InTaO₄ [Cmmm, no. 65], (100) biaxial strain, ε = -1% | GGA-PBE (remark: without LO-TO splitting) | highest phonon wavenumber at q = 0 (without LO–TO splitting): 781 1/cm; vs measured: unstrained InTaO4 (P2/c): highest zone-centre phonon 829 cm⁻¹ (powder, Raman scattering)
HfTa₃C₄ [C2/m, no. 12], (100) biaxial strain, ε = +2% | RPBE | DOS within ~0.2 eV of E_F: 0.310 states/eV per atom
wurtzite MgO, +1.6% uniaxial strain parallel to [112̄0] | GGA-PBEsol | mean ε_trans: -1.088 %
β-NaFeO2-type MgSiN₂ | PET-OMat-S (machine-learned potential) | mean atomic volume: 10.9 Å^3/atom
YSc2GaN4 [I-4m2] | GGA-PBEsol | calculated bandgap energy: 0.52 eV
ZrVSi₂ [Pmn2₁, no. 31], shear strain of +5.4% between the [001] and [010] directions | r²SCAN | DOS within ~0.2 eV of E_F: 0.576 states/eV per atom
wurtzite GaN, [0001] axis strained by -1.5%, remaining dimensions unchanged | GGA-PBEsol (remark: doubtful) | uniaxial stress σ (positive in tension): -5.714 GPa
zinc blende ZnTe, (001) biaxial strain, ε = +1.2% | PBEsol+D3 | m_e*: 0.07 m₀; vs measured: unstrained ZnTe (cubic (Td), F-43m): electron mass 0.12 m_e (single crystal)
Ga₂LuAlO₆ [R3, no. 146] | GGA-PBE | mass per unit volume: 6.889 g/cc | mean nearest-neighbor separation: 1.958 angstrom | length of lattice vector a: 5.186 angstrom | c-axis lattice parameter: 13.58 angstrom | mean bond length between the Lu site and its 6 nearest neighbours: 2.248 angstrom
half-Heusler ScPtSb | r²SCAN | mean atomic volume: 21.4 Å^3/atom
Ta₂SiGe [Pmmm, no. 47], at 3 GPa | rSCAN | calculated bandgap energy: 0.00 eV
cubic BaSnO3 [Pm-3m] | GGA-PBE | mean atomic volume: 14.6 Å^3/atom; vs measured: volume 13.87 Å³/atom (diffraction)